Calculated properties

Nb3CoNi2Si3 (P3m1) | MACE-MPA-0 (machine-learned potential) | modulus of rigidity (Hill average) 55.61 GPa | modulus of elasticity (Hill average) 149.9 GPa | c11 228.6 GPa | c12 121.5 GPa | c13 140.2 GPa | c33 219.7 GPa
wurtzite HgTe (P63mc) | r2SCAN meta-GGA | modulus of rigidity (Hill average) 13.32 GPa | modulus of elasticity (Hill average) 35.94 GPa | c11 58.37 GPa | c12 33.71 GPa | c13 25.27 GPa | c33 70.83 GPa [lab value: HgTe (F-43m): shear modulus 14.7 GPa, Young's modulus 39.4 GPa (290 K, Hill average from single-crystal stiffnesses)]
orthorhombic In5GaSb6 (C222) | PET-MAD-S 1.6 (machine-learned potential) | modulus of rigidity (Hill average) 21.91 GPa | modulus of elasticity (Hill average) 56.31 GPa | ν_VRH 0.285 | empirical-model Hv 3.308 GPa | aggregate compressional wave velocity V_P 3.605 km s⁻¹ | transverse acoustic velocity v_T in polycrystalline form 1.977 km s⁻¹
NiCo2Si2 (Pmma) | PET-OMat-S (machine-learned potential) | modulus of rigidity (Hill average) 102.2 GPa | modulus of elasticity (Hill average) 262.0 GPa | ν_VRH 0.282 | aggregate compressional wave velocity V_P 7.111 km s⁻¹ | transverse acoustic velocity v_T in polycrystalline form 3.916 km s⁻¹ | Θ_D (elastic) 573.9 K
hexagonal CdAl2C (P63/mmc), constrained to the GaAl2C lattice | MACE-MPA-0 (machine-learned potential) | modulus of rigidity (Hill average) 43.69 GPa | modulus of elasticity (Hill average) 118.2 GPa | c11 203.3 GPa | c12 97.71 GPa | c13 85.90 GPa | c33 261.8 GPa
rhombohedral ordered Hg0.6Zn0.4S (R3m) | Stillinger-Weber (force field) | modulus of rigidity (Hill average) 27.60 GPa | modulus of elasticity (Hill average) 74.55 GPa | c11 126.2 GPa | c12 63.61 GPa | c13 60.49 GPa | c33 125.7 GPa
orthorhombic Ba2Mg6Si2Ge (Ima2) | PET-OMat-S (machine-learned potential) | modulus of rigidity (Hill average) 29.76 GPa | modulus of elasticity (Hill average) 71.48 GPa | maximum zone-centre vibrational frequency of the computational cell 303.1 1/cm | energy relative to the ordered Amm2 structure 0.117 meV/atom | ν_VRH 0.201 | aggregate compressional wave velocity V_P 5.017 km s⁻¹
trigonal CaPbSeO6 (P312) | r2SCAN meta-GGA | modulus of rigidity (Hill average) 47.73 GPa | modulus of elasticity (Hill average) 124.0 GPa | c11 227.6 GPa | c12 122.0 GPa | c13 51.54 GPa